{"formula": "orthorhombic In2Al2AsSb3", "sg": "Pmm2", "xc": "r2SCAN meta-GGA", "unit-cell parameter a [Å]": 4.402, "cell length b [Å]": 4.426, "lattice parameter c [Å]": 12.50, "mass density [g/cm3]": 4.936, "mean distance to the closest neighbouring atom [Å]": 2.658}
{"formula": "TiMoSi2", "sg": "P21/m", "xc": "DFT (PBEsol)", "average DOS within approximately ±0.2 eV of the Fermi level [states/eV per atom]": 0.550}
{"formula": "tetragonal MgGa2Se4", "sg": "I-42m", "xc": "DFT (PBE)", "average volume per atom [Å^3/atom]": 26.1}
{"formula": "cubic Sr2WMoO6", "sg": "Fm-3m", "xc": "DFT (PBEsol)", "remark": "doubtful", "bulk elastic modulus [GPa]": 200}
{"formula": "tsumoite (BiTe)", "case": "+1.5% shear, axes [0001] and [1-100]", "xc": "GFN1-xTB (tight binding)", "strain energy per atom [meV atom⁻¹]": 1.338, "stress in shear [GPa]": 0.971}
{"formula": "L12 LuGa3", "case": "+4.5% [111] uniaxial strain", "xc": "BLYP", "average volume per atom [Å^3/atom]": 20.6, "lab value": "unstrained LuGa3 (Pm-3m): volume 18.11 Å³/atom (diffraction)"}
{"formula": "orthorhombic WMoN2", "sg": "Pmm2", "case": "under biaxial strain of +1% in the (010) plane", "xc": "DFT-LDA", "average volume per atom [Å^3/atom]": 10.0}
{"formula": "trigonal TaVCrC", "sg": "P-3m1", "xc": "DFT (PBE)", "average volume per atom [Å^3/atom]": 12.3}
{"formula": "Lu2Ge2O5", "sg": "P-3m1", "case": "at 3 GPa", "xc": "r2SCAN meta-GGA", "electron effective mass m* [mₑ]": 0.38}
{"formula": "trigonal PdNiCu2Sn4", "sg": "P-3m1", "xc": "DFT (PBE)", "average DOS within approximately ±0.2 eV of the Fermi level [states/eV per atom]": 0.372}
{"formula": "BaNiS2", "sg": "P4/nmm", "case": "-1% uniaxial strain along [001]", "xc": "DFT (PBE)", "average transverse strain [%]": 0.130}
{"formula": "triclinic SnPbSi3Ge5", "sg": "P1", "xc": "PET-OMat-S (machine-learned potential)", "average volume per atom [Å^3/atom]": 25.2}
{"formula": "orthorhombic GeHf2O6", "sg": "C222", "xc": "r2SCAN meta-GGA", "remark": "doubtful: it includes the strain energy of another functional's geometry", "formation enthalpy [eV/atom]": -2.94}
{"formula": "rhombohedral Li8PbO6", "sg": "R-3", "xc": "DFT (PBEsol)", "formation enthalpy [eV/atom]": -1.77}
{"formula": "orthorhombic AgZn2GaS4", "sg": "Pmn21", "case": "with the lattice vectors of AgCd2GaS4", "xc": "r2SCAN meta-GGA", "mean distance to the closest neighbouring atom [Å]": 2.411, "mean bond length between the Zn site and its 4 nearest neighbours [Å]": 2.453}
{"formula": "tetragonal Sr2ZrSnO6", "sg": "P4/mbm", "xc": "DFT-LDA", "remark": "doubtful: it includes the strain energy of another functional's geometry", "formation enthalpy [eV/atom]": -3.18}
{"formula": "monoclinic TiSi3O8", "sg": "C2/m", "case": "+2.25% biaxial strain in (010), no Poisson relaxation", "xc": "DFT-LDA", "remark": "doubtful", "electron effective mass m* [mₑ]": 2.14}
{"formula": "zinc blende SiGe", "xc": "HSE06@PBE", "calculated lowest direct bandgap [eV]": 2.509}
{"formula": "cubic In3AlP4", "sg": "P-43m", "xc": "DFT (PBE)", "electron effective mass m* [mₑ]": 0.10}
{"formula": "rhombohedral Sc2InY2N5", "sg": "R-3m", "xc": "PET-OMat-S (machine-learned potential)", "formation enthalpy [eV/atom]": -1.41}
{"formula": "trigonal CdZn5S6", "sg": "P3m1", "case": "at a pressure of 1 GPa", "xc": "DFT (PBEsol)", "mh* (harmonic average over directions) [mₑ]": 0.544}
{"formula": "rhombohedral In3Te4", "sg": "R-3m", "case": "under biaxial strain of +1.6% in the (0001) plane", "xc": "DFT-LDA", "average DOS within approximately ±0.2 eV of the Fermi level [states/eV per atom]": 0.273, "strain energy per atom [meV atom⁻¹]": 3.881, "mean in-plane stress σ∥ (positive = tensile) [GPa]": 1.198}
{"formula": "NiAs-type MoN", "case": "under biaxial strain of +1% in the (0001) plane", "xc": "DFT (PBEsol)", "lattice strain perpendicular to the (0001) planes [%]": -0.600}
{"formula": "RuO4", "sg": "C2/c", "case": "at 2 GPa", "xc": "r²SCAN+D3(BJ)", "longest O–neighbour distance in the first coordination sphere [Å]": 1.687, "dilatation ΔV/V [%]": -8.535}